{"compound": "HfTi2CN2", "space_group": "No. 156", "method": "PET-MAD-S 1.6 (machine-learned potential)", "C44 [GPa]": 190.9, "Poisson's ratio from the Hill-averaged bulk and shear moduli": 0.222, "longitudinal sound velocity vl (polycrystalline) [km s⁻¹]": 7.530, "vt (polycrystal) [km s⁻¹]": 4.502, "θD^el [K]": 677.0}
{"compound": "beta-molybdenum monoboride", "space_group": "No. 63", "expt.": "MoB (I41/amd): volume 10.23 Å³/atom (diffraction)", "method": "PBEsol", "volume [Å^3/atom]": 10.2}
{"compound": "Sr3SnTe4", "space_group": "No. 221", "method": "PBEsol", "Δn (ne − no)": 0.000}
{"compound": "tungsten", "system": "+2% (111) biaxial strain", "method": "PBEsol", "product of resistivity and electron mean free path in the ab plane [10⁻¹⁶ Ω m²]": 8.434, "ρ0λ along c [10⁻¹⁶ Ω m²]": 8.187, "strain-induced change in total energy [meV atom⁻¹]": 20.91, "⟨σ∥⟩ (tension positive) [GPa]": 10.46}
{"compound": "ZrTiNi2Sn2", "space_group": "P-4m2", "method": "PET-OMAD-S (machine-learned potential)", "vt (polycrystal) [km s⁻¹]": 3.002, "θD^el [K]": 380.6}
{"compound": "TaRhW2", "space_group": "No. 123", "method": "PET-OMat-S (machine-learned potential)", "ΔEf [eV/atom]": 0.03}
{"compound": "cubic perovskite potassium magnesium hydride", "system": "under uniaxial strain of -2.25% in the [111] direction", "method": "mBJ", "computed smallest valence-to-conduction band gap at the same k-point [eV]": 6.500}
{"compound": "SiGe", "space_group": "P-3m1", "system": "+1.2% uniaxial strain along [0001]", "method": "GFN1-xTB (tight binding)", "volume [Å^3/atom]": 23.2}
{"compound": "wurtzite BP", "space_group": "P63mc", "system": "-3.6% biaxial strain in the (11-20) plane", "method": "SevenNet-0 (machine-learned potential)", "strain-induced change in total energy [meV atom⁻¹]": 25.87, "⟨σ∥⟩ (tension positive) [GPa]": -9.924}
{"compound": "bismuth oxyselenide", "space_group": "No. 139", "expt.": "electron mass 0.17 m_e (tetragonal anti-ThCr2Si2 type, single crystal, in the basal plane, Shubnikov-de Haas)", "method": "PW91", "electron effective mass [m_e]": 0.17}
{"compound": "aluminum arsenide", "system": "under uniaxial strain of -0.5% in the [001] direction", "method": "PET-MAD-S 1.6 (machine-learned potential)", "strain-induced change in total energy [meV atom⁻¹]": 0.107, "uniaxial tensile stress (negative in compression) [GPa]": -0.324}
{"compound": "zinc-blende GaAs", "space_group": "F-43m", "system": "+2.4% uniaxial strain along [110]", "expt.": "unstrained GaAs (F-43m): thermal conductivity 46 W/(m K) (typical value)", "method": "PBEsol", "lowest ω_opt(Γ) (< 0 if imaginary) [cm⁻¹]": 259.5, "average lattice thermal conductivity at 300 K [W m⁻¹ K⁻¹]": 34.81, "Tr(κL)/3 at 300 K with zero isotopic mass variance [W m⁻¹ K⁻¹]": 35.51}
{"compound": "rock-salt yttrium monosulfide", "system": "-1.6% (001) biaxial strain", "method": "PBEsol", "electronic density of states near the Fermi level (within about 0.2 eV) [states/eV per atom]": 0.418, "mean Fermi speed [10⁵ m/s]": 9.215, "direction-averaged ωp [eV]": 7.146, "bare in-plane plasma frequency ωp,ab [eV]": 7.203, "ωp ∥ c [eV]": 7.031, "ρ × λ (directional average) [10⁻¹⁶ Ω m²]": 9.479}
{"compound": "K2Te", "space_group": "Fm-3m", "method": "PBEsol", "electron effective mass [m_e]": 0.29}
{"compound": "distrontium cuprate", "space_group": "No. 71", "method": "PBEsol", "ΔEf [eV/atom]": -2.19}
{"compound": "hexagonal zinc sulphide", "system": "under uniaxial strain of +1.6% in the [0001] direction", "method": "LDA", "strain-induced change in total energy [meV atom⁻¹]": 1.835, "uniaxial tensile stress (negative in compression) [GPa]": 1.996}
{"compound": "InGaAsP3", "space_group": "No. 156", "method": "r2SCAN", "volume [Å^3/atom]": 22.8}
{"compound": "lithium nitrate", "space_group": "No. 167", "system": "+2.4% biaxial (0001) strain at constant perpendicular cell length", "method": "PBEsol", "computed VBM–CBM gap [eV]": 3.06}
{"compound": "TiSi2C3", "space_group": "P3m1", "system": "+1.5% biaxial strain in the (0001) plane", "method": "PBEsol", "volume [Å^3/atom]": 11.5}
{"compound": "cubic potassium bismuthide", "expt.": "K3Bi (P63/mmc): volume 45.17 Å³/atom (diffraction)", "method": "PET-MAD-S 1.6+D3(BJ) (machine-learned potential)", "volume [Å^3/atom]": 37.9}
{"compound": "rock-salt HfC", "space_group": "Fm-3m", "system": "+1% biaxial strain in the (001) plane", "method": "r2SCAN", "volume [Å^3/atom]": 12.7}
{"compound": "Zr3Sn", "space_group": "Pm-3n", "system": "on the lattice of Nb3Sn", "method": "r2SCAN", "average nearest-neighbour interatomic distance [Å]": 2.729, "average of the 14 shortest interatomic distances from the Zr site [Å]": 3.081}
{"compound": "Ta2RuPt", "space_group": "No. 139", "method": "PBEsol", "ρ × λ (directional average) [10⁻¹⁶ Ω m²]": 7.937, "product of resistivity and electron mean free path in the ab plane [10⁻¹⁶ Ω m²]": 6.695, "ρ0λ along c [10⁻¹⁶ Ω m²]": 12.62, "Poisson's ratio from the Hill-averaged bulk and shear moduli": 0.344}
{"compound": "HgZnSe2", "space_group": "No. 156", "method": "PBEsol", "bulk modulus B [GPa]": 55}
{"compound": "Li3Zn2", "space_group": "No. 166", "method": "SevenNet-0 (machine-learned potential)", "volume [Å^3/atom]": 15.2}
{"compound": "ZrInN2", "space_group": "No. 123", "system": "superlattice period 1 + 1", "method": "r2SCAN", "electronic density of states near the Fermi level (within about 0.4 eV) [states/eV per atom]": 0.282}
{"compound": "hexagonal close-packed yttrium", "expt.": "C13 20 GPa (hexagonal, single crystal, 298 K), C33 76.9 GPa (hexagonal, single crystal, 298 K, adiabatic), C44 24.3 GPa (hexagonal, single crystal, 298 K)", "method": "r2SCAN", "C13 [GPa]": 19.30, "C33 [GPa]": 75.52, "C44 [GPa]": 23.46, "direction-averaged ωp [eV]": 3.905, "bare in-plane plasma frequency ωp,ab [eV]": 3.202, "ωp ∥ c [eV]": 5.023}
{"compound": "zinc-blende aluminum phosphide", "space_group": "No. 216", "expt.": "band gap 2.52 eV (zincblende, 300 K, indirect)", "method": "GW (G0W0 from PBE)", "computed VBM–CBM gap [eV]": 2.36}
{"compound": "cubic boron arsenide", "space_group": "No. 216", "system": "under uniaxial strain of +3.6% in the [111] direction", "method": "GFN1-xTB (tight binding)", "lowest ω_opt(Γ) (< 0 if imaginary) [cm⁻¹]": 650.7}
{"compound": "AlB2-type vanadium diboride", "space_group": "No. 191", "system": "at a pressure of 5 GPa", "expt.": "VB2 (P6/mmm) at ambient pressure: volume 7.82 Å³/atom (diffraction)", "method": "PBEsol", "volume [Å^3/atom]": 7.5}
{"compound": "antifluorite rubidium sulfide", "system": "-1.6% (001) biaxial strain", "method": "PBE", "electron effective mass [m_e]": 0.34}
{"compound": "AlB2-type TiB2", "space_group": "P6/mmm", "expt.": "a = 3.03 Å, density 4520 kg/m³ (hexagonal)", "method": "PBEsol", "lattice parameter along the a axis [Å]": 3.018, "length of lattice vector c [Å]": 3.187, "volumetric mass density [g/cm^3]": 4.588, "average nearest-neighbour interatomic distance [Å]": 1.949, "mean interatomic distance between titanium and its 12 nearest neighbouring atoms [Å]": 2.361}